DFT results

* Zr2TaAuN [#123]: r2SCAN meta-GGA volume per atom 16.8 Å^3/atom
* CdAlPSe [R3m]: GGA-PBEsol volume per atom 23.6 Å^3/atom
* RhB2 [#59]: r2SCAN meta-GGA volume per atom 9.2 Å^3/atom
* Ga5PAsSb3 [R3m], +1% uniaxial strain along [11-20]: GGA-PBEsol volume per atom 25.7 Å^3/atom
* Sc2TiN3 [#71]: r2SCAN meta-GGA volume per atom 10.6 Å^3/atom
* BaZrO3 [#65]: r2SCAN+D3(BJ) volume per atom 15.1 Å^3/atom [measured: BaZrO3 (Pm-3m): volume = 14.73 Å³/atom (diffraction)]
* TaV3Si2C2 [#156]: GGA-PBEsol volume per atom 11.7 Å^3/atom
* Mg2Zn3SSe4 [R3m]: r2SCAN+D3(BJ) volume per atom 23.0 Å^3/atom